Computed values

mBEEF gives the (001) surface of BaMgS2 (Pmmn) (9.4 Å film) a calculated band gap Eg of 2.99 eV. LDA gives an ultrathin sheet of AA-stacked graphite (carbon) (4-layer stack) a calculated band gap Eg of 0.00 eV. Measurements on C (graphene) find a band gap of 0.0 eV (monolayer, large-area graphene, zero-gap). evGW@r²SCAN gives KYSiSe2S2 (P2_1) a calculated band gap Eg of 4.52 eV. HSE06 gives an ultrathin sheet of ordered Sn0.625Ge0.375O (Pmm2) (1 ML) a calculated band gap Eg of 1.92 eV. HSE06 gives the CaCl2-type platinic oxide (110) surface (6.4 Å thick) a calculated band gap Eg of 0.75 eV. Measurements on PtO2 (P-3m1) find a band gap of 1.3 eV (film, optical). HSE06 gives the Hf2Zr3Rh3 (100) surface (Immm) (5.1 Å thick) a calculated band gap Eg of 0.00 eV. r2SCAN predicts that the FeCo4 (110) surface (I4/m) (13.2 Å thick) has a calculated band gap Eg of 0.00 eV. HSE06 gives the (001) surface of K2TlBr3 (Immm) (20.9 Å film) a calculated band gap Eg of 4.34 eV. r2SCAN predicts that Mg3ZnHgSTe4 (Cm) has a calculated band gap Eg of 0.56 eV. HSE06 predicts that the La2PdIn2 (110) surface (C2/m) (11.2 Å thick) has a calculated band gap Eg of 0.00 eV. N12-SX predicts that Ca2Pb4Te3Se3 (Pmmm) has a calculated band gap Eg of 1.34 eV. HSE06 gives the (100) surface of Nb8Au (I4/mmm) (14.5 Å film) a calculated band gap Eg of 0.00 eV. HSE06 predicts that the Cu2SnSSe2 (110) surface (Cmc2_1) (5.9 Å thick) has a calculated band gap Eg of 1.29 eV. r2SCAN gives the Pt7Au2 (0001) surface (P-31m) (6.9 Å thick) a calculated band gap Eg of 0.00 eV. HSE06 predicts that the (100) surface of K2CN2 (C2/m) (8.1 Å film) has a calculated band gap Eg of 2.68 eV. PBEsol predicts that the (101) surface of Cu2SiSe4 (I-42m) (18.9 Å film) has a calculated band gap Eg of 0.00 eV.